Computed values

Au5Zn4Ge (P4/mmm) by LAK -> D(E) averaged from about 0.2 eV below to about 0.2 eV above E$_{F}$ 0.206 states/eV per atom
trigonal SnSiTe$_{3}$ (No. 162), +0.75% isotropic strain within the (0001) plane by rev-vdW-DF2 -> D(E) averaged from about 0.2 eV below to about 0.2 eV above E$_{F}$ 0.433 states/eV per atom, elastic strain energy 0.639 meV/atom, average of the two in-plane principal stresses (tension taken as positive) 0.474 GPa
tetragonal intermetallic Mg$_{5}$Zr$_{4}$ (No. 139), +2% isotropic strain within the (110) plane by r2SCAN -> relative change in the (110) interplanar spacing -2.146 %
cubic perovskite sodium metaniobate by HISS -> calculated minimum vertical band gap 4.599 eV [observed: NaNbO3 (Pbcm): smallest direct gap = 4.45 eV (295 K, spectroscopic ellipsometry)]